crystal, symmetry, case, measured, method, result
monoclinic B2Ba2O6Pb, C2/m, -, -, "r²SCAN, averaged at 300 K", avg. m_h* 1.26 m0
monoclinic I13P3Rb2Zn10, Cm, -, -, HSE06 hybrid DFT, computed bandgap 3.20 eV
rhombohedral CaMgTe2, R-3m, -, -, r²SCAN with spin-orbit coupling, r²SCAN spin-splitting energy ΔE at the VBM 0.000 meV; r2SCAN Rashba coefficient α_R at the valence band maximum 0.00 eV Å; CBM spin splitting (r2SCAN) 0.000 meV; r2SCAN Rashba coefficient α_R at the CBM 0.00 eV Å; valley splitting at the valence band maximum (r2SCAN) 0.000 meV
orthorhombic Ca3Pd, Cmcm, -, -, r2SCAN meta-GGA, theoretical density 2.97 g/cm3; E_compound − E_competing phases 7 meV atom⁻¹; atomization energy per atom 3.00 eV per atom; D(E_F) 0.54 per eV per atom
A15 Nb3Sb, -, non-spin-polarized, Nb3Sb (Pm-3n): volume 18.19 Å³/atom (diffraction), r2SCAN meta-GGA, average volume per atom 18.4 Å³ per atom
triclinic As7Cs3, P1, "gap: own, wavelength: 589, thickness: 500", -, r2SCAN meta-GGA, computed absorption onset offset E_onset − E_g 0.19 eV; computed Kane parameter E_p for the transition across the lowest direct bandgap 0.61 eV
hexagonal Ga3NiSi2Y3, P-62m, -, -, r2SCAN meta-GGA, magnetic moment 0.00 Bohr magnetons per atom
hexagonal HRb, P6_3/mmc, -, -, a symmetry test for piezoelectricity, "abs(d_33) 0.0 pC/N; max. k_t² 0.0 %; piezoelectric charge coefficient d_33 along the direction of its maximum 0.0 pC/N; largest e_33 over all crystal orientations 0.00 C m⁻²; highest e31,f of a substrate-clamped film 0.00 C m⁻²; largest g_33 over all crystal orientations 0 mV m/N"
cubic AuLi2Zn, F-43m, -, -, "phonons alone in PBEsol, at 300 K", electron mean free path λ (300 K) 10.2 nm
Cs2S2, Immm, -, -, HSE06 hybrid DFT, computed bandgap 2.70 eV
orthorhombic LaO4Ta, Cmc2_1, -, "LaO4Ta (P21/c): highest zone-centre phonon 832 cm⁻¹ (polycrystal, 97.5% dense, infrared reflectivity fit)", "PBEsol, harmonic", "softest optical mode frequency at q = 0 in GGA-PBEsol (negative if unstable) 55 1/cm; highest zone-centre vibrational frequency in PBEsol neglecting LO–TO splitting 816 1/cm; lowest cell-doubling zone-boundary phonon frequency from PBEsol (imaginary frequencies given as negative) -36 1/cm; largest imaginary phonon frequency from PBEsol (shown as negative, 0 if none) -36 1/cm; maximum phonon frequency (PBEsol) 891 1/cm"
tetragonal Hg2Se4Sn, I-4, -, -, r²SCAN+rVV10, "DOS effective mass of electrons m_de 0.08 m0; smallest principal value of the conduction-band effective mass tensor 0.08 m0; maximum directional electron effective mass 0.10 m0; energy of the next band above the CBM at the same k-point, relative to the CBM 1.93 eV; DOS effective mass m_d* for holes 1.35 m0; m_h* along the lightest direction 0.59 m0"